DFT results

| Crystal | Space group | Case | Method | Remark | Result | lab value |
|---|---|---|---|---|---|---|
| (001)-oriented HfTa$_2$Ge$_2$Si$_4$ surface | C222, orthorhombic | t$_{film}$ = 13.4 Å | GGA-PBEsol | - | theoretical band-gap energy 0.0 eV | - |
| HfTa$_3$C$_4$ | Pm$\bar{3}$m, cubic | P$_{\mathrm{C}}$ defect (next to 2 Hf and 4 Ta), 1 out of 16 | r2SCAN meta-GGA | - | unit-cell edge length a 4.543 Å; ⟨d⟩ from the doped site to its 6 NNs 2.422 Å; lattice volume change on a per-atom basis 2.857 % | - |
| La$_2$IrAgSb$_2$ | R3m, rhombohedral | - | MACE-MPA-0 (machine-learned potential) | - | volume per atom 28 Å^3/atom | - |
| HfWTe8 | P422 | (100) surface, 6.5 Å film | GGA-PBEsol | - | surface energy 0.2 J m⁻² | - |
| (111)-oriented Cu3Au-type MnZn$_3$ surface | - | t$_{film}$ = 8.8 Å | GGA-PBE | not the ground state; doubtful | spin polarization ratio near the Fermi energy -26.55 % | - |
| BiSb3Se3Te3 | Cm | sheet, 2 layers | PBE0@PBE | - | theoretical direct band gap 1.206 eV | - |
| Co3GaSnS2 | R-3m | Pb substituting for Ga, 1 in 4 | SevenNet-l3i5+D3(BJ) (machine-learned potential) | - | substitutional energy 0.3 eV | - |
| Al$_2$PAs | Pm, monoclinic | neutral v$_{\mathrm{P}}$ defect (site 1 of 3), supercell size: 24 atoms, reference: pure elements | GGA-PBE | - | formation energy 4.0 eV | - |
| theta-CuGa$_2$ | - | neutral v$_{\mathrm{Cu}}$ defect, supercell size: 24 atoms, chemical potential limit: Ga-rich | PET-OMAD-S (machine-learned potential) | - | formation energy 0.1 eV | - |
| M'-YTaO4 | P2/c | - | GGA-PBE | doubtful: it includes the strain energy of another functional's geometry | formation energy per atom -3.3 eV atom⁻¹ | formation enthalpy -2067 kJ/mol (M' monoclinic, powder, 298 K, oxide melt solution calorimetry with literature oxide enthalpies) |
| (11$\bar{2}$0)-oriented ZnSnAsSb surface | R3m, rhombohedral | t$_{film}$ = 6.4 Å | r2SCAN meta-GGA | - | surface energy 0.6 J m⁻² | - |
| Cs2FI | P4/mbm | (100) surface, 8.7 Å film | vdW-DF-C09 | doubtful | theoretical band-gap energy 3.5 eV | - |
| SnGeSe$_2$ | P2$_1$/m, monoclinic | - | DFT-LDA | - | formation energy per atom -0.3 eV atom⁻¹ | - |
| (100)-oriented InAgTe$_2$ surface | P$\bar{4}$2$_1$m, tetragonal | t$_{film}$ = 11.0 Å | GGA-PBE | - | surface energy 0.1 J m⁻² | - |
| beta-gallium(II) sulfide | P6$_3$/mmc, hexagonal | - | PBE+D3 | - | average electron effective mass 0.19 m_0 | - |
| (11$\bar{2}$0)-oriented Ga$_3$Al$_2$P$_5$ surface | R3m, rhombohedral | t$_{film}$ = 7.8 Å | GGA-PBE | - | nearest-neighbor distance averaged over all atoms 2.353 Å; film thickness measured between the outermost atomic centers 6.285 Å; smallest interatomic separation 2.335 Å | - |